Computed values

1. Au2Ni3Sn2 [C2/m], -1.5% uniaxial strain parallel to [001]: revPBE density of states N(E) averaged over approximately EF ± 0.2 eV 0.703 states/eV per atom
2. double perovskite Ba2LiOsO6, -0.75% (111) biaxial strain: GGA-PBEsol theoretical electronic band gap 0.00 eV
3. AgLi3H8N4 [I-4]: PET-MAD-S 1.6 (machine-learned potential) volume per atom 8.7 Å3/atom
4. BeGdZn12 [Fm-3c]: PBE+U magnetization M 0.51 μB per atom
5. ordered Sn2.5Ge0.5C2 [R3m]: rev-vdW-DF2 volume per atom 18.9 Å3/atom
6. lanthanum copper oxysulfide [P4/nmm], +3% uniaxial strain parallel to [110]: WC theoretical electronic band gap 1.51 eV [lab value: unstrained LaCuOS (P4/nmm): band gap 3.1 eV]
7. ordered CuI0.25Cl0.75 [P-43m]: GGA-PBEsol effective mass of electrons 0.19 m_0
8. rutile tin(IV) oxide, -2% uniaxial strain parallel to [001]: SevenNet-l3i5+D3(BJ) (machine-learned potential) (remark: without LO-TO splitting) ω_max(Γ) 748 1/cm [lab value: unstrained SnO2 (rutile, P42/mnm): highest zone-centre phonon 776 cm⁻¹ (single crystal, B2g, Raman)]
9. InAl5P6 [P3m1]: HSE06@PBE theoretical smallest valence-to-conduction band gap at the same k-point 2.482 eV
10. ordered AlSe0.5S0.5 [R3m], under 3 GPa pressure: r2SCAN+rVV10 effective mass of electrons 0.44 m_0
11. CaNi2As2 [I4/mmm]: DFT-LDA (remark: doubtful: it includes the strain energy of another functional's geometry) formation energy -0.72 eV per atom
12. ordered Sn0.25Ge0.75S [C2/m]: GGA-PBEsol formation energy -0.33 eV per atom
13. alpha-SnSe [Pnma]: DFT-LDA B0 39 GPa [lab value: bulk modulus 31.1 GPa (alpha-SnSe, GeS type, orthorhombic Pnma, synchrotron powder XRD in DAC)]
14. ordered AlP0.5As0.5 [R3m]: GGA-PBE formation energy -0.58 eV per atom
15. indium(II) sulfide, free-standing 2D crystal, -1% in-plane biaxial strain: GGA-PBE effective mass of electrons 0.40 m_0
16. PtNi3Ge2Si2 [Amm2]: GGA-PBE lattice parameter along the a axis 3.359 Å, lattice parameter b 6.525 Å, c-axis length 9.762 Å, D_calc 8.889 g/cc, average nearest-neighbor distance 2.418 Å
17. CeAl4 [I4/mmm]: RPBE largest atomic spin magnetic moment 0.690 Bohr magnetons
18. ordered AlTe0.5Se0.5, free-standing 2D crystal: HSE06@PBE theoretical electronic band gap 2.34 eV
19. Li4AgInSn2 [R-3m]: GGA-PBE formation energy -0.32 eV per atom
20. ordered Sn0.1Si0.4Ge0.5 [I-4], -0.5% uniaxial strain parallel to [001]: HSE06@PBE theoretical electronic band gap 1.02 eV
21. AuAg9In2 [Cmmm], [001], [010] shear strain component = +3.38%: PET-MAD-S 1.6 (machine-learned potential) energy difference ΔE with respect to the unstrained lattice 2.378 meV atom⁻¹, σ_shear 1.239 GPa
22. Al3NO3 [R-3m], +1% uniaxial strain parallel to [0001]: GGA-PBEsol energy difference ΔE with respect to the unstrained lattice 1.183 meV atom⁻¹, stress along the uniaxial loading direction (positive for tension) 4.448 GPa
23. CrV3O6F2 [Amm2]: PBE+U largest atomic spin magnetic moment 2.940 Bohr magnetons
24. SeMoS6 [P4/mmm], under 4 GPa pressure: GGA-PBEsol volume per atom 24.6 Å3/atom